Calculated properties

compound, space group, functional, static relative permittivity, lab value
K2ScReO6, Fm-3m, DFT (r2SCAN), 47.0, -
zircon-type HoVO₄, -, DFT (r2SCAN), 11.0, "static permittivity 13.3 (polycrystal, microwave dielectric measurement)"
ScTeCl, "P4₂/mmc, tetragonal", r2SCAN+rVV10, 15.0, -
Zr(SCN)2Cl2, P-1, r2SCAN+D4, 10.5, -
Ra₂MgF₆, "I4/mmm, tetragonal", DFT (r2SCAN), 11.4, -
SrNbO₂N, "I4cm, tetragonal", DFT (r2SCAN), 48.9, -
Zn(SCN)₂, "Fdd2, orthorhombic", DFT (r2SCAN), 3.2, -
Pb2HgO2I2, C2/m, r2SCAN+rVV10, 22.4, -
HfTi2S6, P21/m, DFT (r2SCAN), 78.9, -
Ba₅Se₃Cl₄, "R3̄m, rhombohedral", r2SCAN+rVV10, 9.3, -
demicheleite-(Cl) (BiSCl), "Pnma, orthorhombic", r2SCAN+rVV10, 29.5, -
Cs2NaNbS4, I-42m, r2SCAN+rVV10, 7.4, -
KPd₂Se₃, "R3̄m, rhombohedral", r2SCAN+rVV10, 13.5, -
PbBi2S4, R-3m, DFT (r2SCAN), 70.3, -
Na₄CdSb₂, "R3̄m, rhombohedral", r2SCAN+rVV10, 9.1, -
K2CrO4, Pnma, r2SCAN+rVV10, 6.5, "static permittivity 7.3 (298 K, at 60 MHz)"
ThNCl, "P4/nmm, tetragonal", r2SCAN+rVV10, 21.1, -
CaSO₄, "I4₁/amd, tetragonal", DFT (r2SCAN), 6.8, "CaSO4 (anhydrite, Cmcm): static permittivity 6.35 (at GHz frequency)"
RbBi₂F₇, "Cmcm, orthorhombic", DFT (r2SCAN), 15.3, -
BaBiCuS3, P21/m, DFT (r2SCAN), 31.4, -
Nd₂Ti₂O₇, "P2₁/c, monoclinic", DFT (r2SCAN), 53.5, "Nd2Ti2O7 (P21): static permittivity 36.5 (ceramic, at 9.1 GHz)"
TlCl₃, "C2/m, monoclinic", r2SCAN+rVV10, 8.2, -
Cs₂NaBiCl₆, "P3̄m1, trigonal", r2SCAN+rVV10, 9.4, -
BAsO₃, "P2₁3, cubic", DFT (r2SCAN), 3.1, -